When WS2 (R3m) is measured, the ionisation energy is 5.74 eV (film, 1 layer). When a freestanding sheet of tungstenite (WS2) (P6_3/mmc) (2 layers) is calculated with r2SCAN, the ionization potential (IP) is 5.52 eV.
When a sheet of MoSeTe (R3m) (2 layers) is calculated with LDA (remark: doubtful), the ionization potential (IP) is 5.46 eV.
When a freestanding sheet of CdCl2 (R-3m) (1 layer) is calculated with LDA, the ionization potential (IP) is 7.98 eV.
When the (001) surface of SnGeO4 (I41/a) (5.4 Å film) is calculated with PBEsol, the ionization potential (IP) is 7.78 eV.
When a freestanding sheet of BiTeI (P3m1) (1 layer) is calculated with PBE+D3(BJ) (remark: doubtful), the ionization potential (IP) is 5.56 eV.
Measurements on AlN (P63mc) find an ionisation energy of 9.5 eV (air-exposed epitaxial film, unchanged after sputter and anneal, synchrotron ARUPS). We ran PBEsol on the zinc-blende AlN(110) surface (4.7 Å film) and found that its ionization potential (IP) is 5.17 eV.
We ran HSE06@PBE on the Ga2Te5(100) surface (I4/m) (11.8 Å film) and found that its ionization potential (IP) is 5.89 eV.
When the Mg3STe2(11-20) surface (P3m1) (10.9 Å film) is calculated with HSE06@PBE, the ionization potential (IP) is 6.15 eV.
We ran rev-vdW-DF2 on the HfTiO4(010) surface (P2_12_12) (5.1 Å film) and found that its ionization potential (IP) is 6.98 eV.
We ran PBE on a (11-20) surface slab of MgZnSe2 (about 8 Å thick ({110} on the underlying cubic axes), with Te for the outermost Se) and found that its ionization potential (IP) is 5.76 eV.
When the In2BrI(110) surface (Amm2) (9.8 Å film) is calculated with PBE, the ionization potential (IP) is 4.78 eV.
We ran PBEsol on a sheet of Cd2AsPO6 (remark: doubtful) and found that its ionization potential (IP) is 7.40 eV.
When a freestanding sheet of In2SeS (R3m) (1 layer) is calculated with LDA (remark: doubtful), the ionization potential (IP) is 6.47 eV.
Experiment gives SiC (phase not stated) an ionisation energy of 6.46 eV (p-type; sum of electron affinity and band gap). When the SiC(100) surface (C2/m) (19.9 Å film) is calculated with LDA, the ionization potential (IP) is 4.33 eV.
We ran optB88-vdW on a freestanding sheet of Ge2NBr (Pmn2_1) (2 layers) and found that its ionization potential (IP) is 5.66 eV.
We ran HSE06@PBE on a sheet of InSe (R3m) (1 layer) and found that its ionization potential (IP) is 6.45 eV.
We ran PBE on a freestanding sheet of Hf3TiS8 (P-3m1) (2 layers) and found that its ionization potential (IP) is 6.34 eV.
When the Li2TaNbO6(11-20) surface (R-3) (7.8 Å film) is calculated with HSE06@PBE, the ionization potential (IP) is 8.10 eV.
When the CaMgSi(001) surface (Pnma) (8.2 Å film) is calculated with PBEsol, the ionization potential (IP) is 2.69 eV.
We ran PBE on the HgZnO2(11-20) surface (P3m1) (5.1 Å film) and found that its ionization potential (IP) is 6.08 eV.
When the Sn2SSe(11-20) surface (R-3m) (4.1 Å film) is calculated with PBEsol, the ionization potential (IP) is 4.86 eV.
We ran BLYP on the zinc-blende SiGe(110) surface (4.0 Å film, hydrogen-capped) and found that its ionization potential (IP) is 4.92 eV.
When the α-AlF3(10-10) surface (R-3c) (4.3 Å film) is calculated with PBE, the ionization potential (IP) is 10.01 eV.
We ran PBE on the alpha-CdSO4(100) surface (Pmn2_1) (9.9 Å film) and found that its ionization potential (IP) is 7.59 eV.
We ran WC on the GaInAsBi(11-20) surface (R3m) (4.5 Å film) and found that its ionization potential (IP) is 4.78 eV.
We ran HSE06 on the Al2CTe(11-20) surface (R3m) (5.4 Å film) (remark: doubtful: the step to a band edge, which was taken from another method's bands, may not hold here) and found that its ionization potential (IP) is 4.79 eV.
When a sheet of 3R-MoSe2 (R3m) (4 layers) is calculated with PBE+D2 (remark: doubtful), the ionization potential (IP) is 4.91 eV.
When GeS (orthorhombic (GeS-type, Pnma)) is measured, the ionisation energy is 5.7 eV (photoemission). We ran LDA on a freestanding sheet of α-GeS (2 layers) and found that its ionization potential (IP) is 4.80 eV.
When a freestanding sheet of Mo2S3Se (P2_1/m) (1 layer) is calculated with optB88-vdW (remark: doubtful), the ionization potential (IP) is 6.07 eV.
As measured, SnS2 (P-3m1) has an ionisation energy of 6.54 eV. We ran PBE+D3(BJ) on a freestanding sheet of 4H-SnS2 (P6_3mc) (1 layer) and found that its ionization potential (IP) is 6.75 eV.
When a freestanding sheet of 4H-CdI2 (P6_3mc) (3 layers) is calculated with LDA, the ionization potential (IP) is 6.31 eV.
We ran LDA on the β-Si3N4(0001) surface (P6_3/m) (7.3 Å film) and found that its ionization potential (IP) is 6.06 eV.